Formula & Space group & System & Functional & Result & experiment \\
\hline
MgAlSbTe & Pmn2$_1$ & - & an optimally tuned hybrid (PBE-based) & tuned short-range Hartree–Fock exchange fraction 31.2 %; ⟨r²⟩ − ⟨r⟩² of the Wannier function used for tuning 3.78 Å² & - \\
Ti7C4O4 & P3m1 & - & r2SCAN+rVV10 & average volume per atom 10.3 A^3/atom & - \\
Li-Pd-Pt compound Li$_2$PdPt & R$\bar{3}$m & - & phonons alone in r2SCAN, at 300 K & r2SCAN electron mean free path at 300 K 29.3 nm & - \\
KInTe2 & I4/mcm & - & DFT (r2SCAN) & net magnetization 0.00 Bohr magnetons per atom & - \\
NaIn$_2$S$_3$ (sodium indium sulfide) & P$\bar{3}$m1 & - & r2SCAN+rVV10 & ΔH$_f$ -0.93 eV atom⁻¹ & - \\
Mg$_2$ScSbO$_6$ & R3 & - & DFT (r2SCAN) & calculated E$_{gap}$ 4.64 eV & - \\
Hf2SnN4 & Fd-3m & temperature: 300, bands: hse06, doping: 19 & Boltzmann transport at a constant relaxation time (r2SCAN's bands fitted to HSE06's, with spin-orbit coupling) & p-type Seebeck coefficient S (10¹⁹ cm⁻³, 300 K, CRTA) 338 uV/K; transport effective mass at a hole density of 10¹⁹ cm⁻³ and 300 K 0.91 m₀; Fermi surface complexity factor at a hole concentration of 10¹⁹ cm⁻³ and 300 K 1.9; maximum p-type power factor at 300 K (τ = 10 fs) 10.6 μW/(cm K²); p-type PF_max (best axis, 300 K, τ = 10 fs) 10.6 μW/(cm K²); best-to-worst-axis S²σ ratio at 300 K, at the hole concentration that maximizes the best-axis S²σ 1.0 & - \\
Li$_2$CdSiS$_4$ & Pmn2$_1$ & - & DFT (r2SCAN) & maximum electromechanical coupling coefficient k_t² 2.2 %; piezoelectric charge coefficient d$_{33}$ along the direction of its maximum 6.8 pC/N; maximum longitudinal piezoelectric constant e$_{33}$ 0.35 C/m²; maximum effective transverse piezoelectric coefficient e$_{31}$,f 0.34 C/m²; highest longitudinal piezoelectric g constant 96.0 mV m/N; (e$_{31}$,f²/ε)_max 1.7 GPa & - \\
LaAgSe2 & P21/c & - & DFT (r2SCAN) & net magnetization 0.00 Bohr magnetons per atom & - \\
brannerite-type MgV2O6 & C2/m & - & r2SCAN+rVV10 & ω$_{max}$(Γ) without LO-TO splitting 948 cm-1; dominant Raman peak position (700–1400 cm⁻¹ window) 948 cm-1; absolute Raman efficiency of the dominant line in the 700–1400 cm⁻¹ window 1204.4 10⁻⁹ per cm and steradian; total Raman scattering efficiency in the 700–1400 cm⁻¹ range (excluding LO modes) 1875.2 10⁻⁹ per cm and steradian; integrated intensity of the strongest Raman peak between 700 and 1400 cm⁻¹ relative to the whole spectrum 26 % & highest zone-centre phonon 922 cm⁻¹ (monoclinic brannerite-type, powder, 300 K, Raman) \\
Pd-Pt-Cd compound PdPtCd$_2$ & P4/mmm & - & DFT (r2SCAN) & calculated density 12.89 g cm⁻³; ΔE vs. competing phases 3 meV/atom; cohesive energy 3.41 eV atom⁻¹; electronic density of states at the Fermi level N(E$_F$) 0.23 per eV per atom & - \\
LaRu$_2$B$_2$ (lanthanum ruthenium boride) & Fddd & - & DFT (r2SCAN) & net magnetization 0.00 Bohr magnetons per atom & - \\
KH$_3$Se$_2$ & Cm & - & hybrid DFT (HSE06) & calculated E$_{gap}$ 4.02 eV & - \\
gallium sesquiselenide (Ga$_2$Se$_3$) & R$\bar{3}$m & - & r2SCAN+rVV10 & average volume per atom 21.7 A^3/atom & Ga2Se3 (Cc): volume 24.56 Å³/atom (diffraction) \\
Li$_2$ZnSiS$_4$ & I$\bar{4}$ & - & hybrid DFT (HSE06) & calculated smallest valence-to-conduction band separation at the same k-point 4.57 eV; calculated density 2.51 g cm⁻³; ΔE vs. competing phases -22 meV/atom & - \\
Y-Th-Pd-Sn compound YThPd$_2$Sn$_2$ & P3m1 & - & DFT (r2SCAN) & ΔH$_f$ -0.92 eV atom⁻¹ & - \\
Li$_2$HgSiTe$_4$ & I$\bar{4}$ & - & DFT (r2SCAN) & average volume per atom 31.1 A^3/atom & - \\
tetragonal BaNi$_2$As$_2$ & - & - & r2SCAN+rVV10 & average volume per atom 19.8 A^3/atom & - \\
AsTeI & P3m1 & - & r2SCAN+rVV10 & ΔH$_f$ -0.12 eV atom⁻¹ & - \\
LiGe$_2$SbTe$_4$ & Cmmm & temperature: 300 & PET-OMAD, anharmonic (SCPH) (on a structure that the potential relaxed and DFT didn't) & lowest static mode wavenumber in the superlattice at 300 K from SCPH using a machine-learned force field -5 cm-1; static-limit frequency of the lowest-lying mode that doubles the unit cell, from SCPH at 300 K with a machine-learned force field 29 cm-1; static frequency of the lowest-lying zone-centre optic mode, provided it is polar, at 300 K by SCPH with a machine-learning interatomic potential -5 cm-1; anharmonicity measure σ^A at 300 K (SCPH, MLIP) 0.40; SCPH phonon free energy at 300 K using a machine learning interatomic potential -60.3 meV/atom; dynamical stabilization temperature (SCPH, machine-learned potential) 310 K & - \\
orthorhombic inverse perovskite Sr$_3$SiO & - & - & r2SCAN+rVV10 & average volume per atom 25.3 A^3/atom & volume 25.54 Å³/atom (diffraction) \\
KCdSb (potassium cadmium antimonide) & P4/nmm & - & DFT (r2SCAN) & net magnetization 0.00 Bohr magnetons per atom & - \\
NaNbO2 & P63/mmc & - & hybrid DFT (HSE06) & net magnetization 0.00 Bohr magnetons per atom & - \\
gamma-trigermanium tetranitride & - & - & DFT (r2SCAN) & average volume per atom 9.9 A^3/atom & - \\